2H-NiBaO₃, uniaxially strained by -3% along [0001] by hybrid DFT (HSE06) → mean atomic volume 12.9 A^3/atom [lab value: unstrained NiBaO3 (P63/mmc): volume 13.20 Å³/atom (diffraction)]
NiAs-type IrSn by HISS → calculated energy gap 0.00 eV
AlCa$_2$Si [#63] by DFT-LDA → formation enthalpy -0.39 eV per atom
Mo$_2$NbSe$_8$V [#25] by rVV10 → formation enthalpy -0.64 eV per atom
CaClMgP [#166] by rVV10 (remark: without LO-TO splitting) → highest Γ-point phonon frequency 333 1/cm
2H-CSi, -3% [0001] uniaxial strain by AM05 → strain energy per atom 16.12 meV per atom, uniaxial stress σ (positive in tension) -16.64 GPa
CuGeTi$_2$ [#123], biaxial ε$_∥$ = -1%, (001) plane by PET-OMat-S (machine-learned potential) → minimum optical phonon frequency ω$_{min}$ at the Γ point (imaginary modes negative) 129.5 1/cm
AuRbS$_2$ [#127] by PET-MAD-S 1.6+D3(BJ) (machine-learned potential) → lattice thermal conductivity at 300 K, averaged over x, y and z 5.063 W/m·K, κ$_{ph}$(300 K) perpendicular to the c axis 1.458 W/m·K, lattice thermal conductivity parallel to c (300 K) 12.27 W/m·K, direction-averaged lattice contribution to the thermal conductivity at 300 K with every element isotopically pure 5.096 W/m·K
O$_3$Sn$_2$ [#12], biaxial ε$_∥$ = -1%, (001) plane by HSE06+D3(BJ) (remark: without LO-TO splitting) → highest Γ-point phonon frequency 705 1/cm
Ti3Co2Cu [P-3m1] by DFT (r2SCAN) → density of states within about 0.2 eV of the Fermi energy 0.587 states/eV per atom, spin polarization near the Fermi level 34.36 %, maximum atom-resolved spin moment 1.490 μB
pyrite-type N$_2$Si by DFT (r2SCAN) → cell length a 4.440 Å, crystal density 4.257 g/cc, average nearest-neighbor distance ⟨d$_{NN}$⟩ 1.612 Å, minimum first-shell distance around Si 1.893 Å, longest Si bond length in the first coordination shell 1.893 Å [lab value: a = 4.437 Å]
C$_6$MoSi$_5$ [#156] by DFT (PBEsol) → bulk modulus K 223 GPa
CaMg2Bi2 [P-3m1], at 1 GPa by DFT (r2SCAN) → minimum optical phonon frequency ω$_{min}$ at the Γ point (imaginary modes negative) 60.33 1/cm, lattice thermal conductivity at 300 K, averaged over x, y and z 5.777 W/m·K, κ$_{ph}$(300 K) perpendicular to the c axis 5.742 W/m·K, lattice thermal conductivity parallel to c (300 K) 5.845 W/m·K, direction-averaged lattice contribution to the thermal conductivity at 300 K with every element isotopically pure 5.810 W/m·K [lab value: CaMg2Bi2 (P-3m1) at ambient pressure: thermal conductivity 2.91 W/(m K) (polycrystal, 295 K, less the electrons' part, measured total less Wiedemann-Franz electronic part); CaMg2Bi2 (P-3m1) at ambient pressure: thermal conductivity 2.9 W/(m K) (polycrystal, 302 K, less the electrons' part)]
Au$_2$Cu$_3$Sn [#12] by DFT (r2SCAN) → longest Au bond length in the first coordination shell 3.126 Å
VSb2 [I4/mcm], on the lattice of FeSb2 by MACE-MPA-0 (machine-learned potential) (remark: without LO-TO splitting) → highest Γ-point phonon frequency 206 1/cm
AlAsGa$_2$P$_2$ [#119], biaxial ε$_∥$ = -1.5%, (001) plane by DFT-LDA → mean atomic volume 20.5 A^3/atom